{"compound": "CdHg3I8", "space_group": "P-42m", "method": "PBE+D3(BJ)", "V/N [Å^3/atom]": 40.2}
{"compound": "Al3PAs2", "space_group": "P3m1", "method": "GFN1-xTB (tight binding)", "V/N [Å^3/atom]": 21.5}
{"compound": "CoB", "space_group": "Cmcm", "method": "rev-vdW-DF2", "V/N [Å^3/atom]": 7.8, "experiment": "CoB (Pnma): volume 7.86 Å³/atom (diffraction)"}
{"compound": "alpha-Zr", "method": "DFT (LDA)", "V/N [Å^3/atom]": 21.6, "experiment": "volume 23.28 Å³/atom (diffraction)"}
{"compound": "MgZnSn2O6", "space_group": "R3", "system": "(11-20) plane strained biaxially by +2%", "method": "rigid-ion Morse (force field)", "V/N [Å^3/atom]": 11.6}
{"compound": "CdZnSSe", "space_group": "P3m1", "system": "-0.5% biaxial strain in the (0001) plane", "method": "DFT (LDA)", "V/N [Å^3/atom]": 22.4}
{"compound": "Nb3Te4", "space_group": "P6_3/m", "system": "under uniaxial strain of -3% in the [1-100] direction", "method": "DFT (r2SCAN)", "V/N [Å^3/atom]": 26.1, "experiment": "unstrained Nb3Te4 (P63/m): volume 25.69 Å³/atom (diffraction)"}
{"compound": "Mg3Zn5SSe7", "space_group": "Pm", "system": "(010) plane strained biaxially by +3%", "method": "PET-OMat-S (machine-learned potential)", "V/N [Å^3/atom]": 25.3}